* B2O3 [C2/c, monoclinic]: r2SCAN K0 51 GPa; vs lab value: B2O3 (amorphous): bulk modulus 13 GPa (adiabatic)
* RbNbO3 [P4mm]: r2SCAN K0 62 GPa
* NaLiCdSiSe4 [Pc, monoclinic]: r2SCAN+rVV10 K0 35 GPa
* KHg4Ga5Se6S6 [P1, triclinic]: r2SCAN K0 33 GPa
* full-Heusler Co2FeSn: r2SCAN K0 182 GPa
* LaScGe [Pnma, orthorhombic]: r2SCAN K0 65 GPa
* LiIn5Se4S4 [F-43m, cubic]: r2SCAN+rVV10 K0 63 GPa
* ilmenite-type TiSnO3 [R-3, rhombohedral]: r2SCAN+U+rVV10 K0 44 GPa; vs lab value: bulk modulus 23 GPa (synchrotron powder diffraction in a diamond anvil cell to 19 GPa)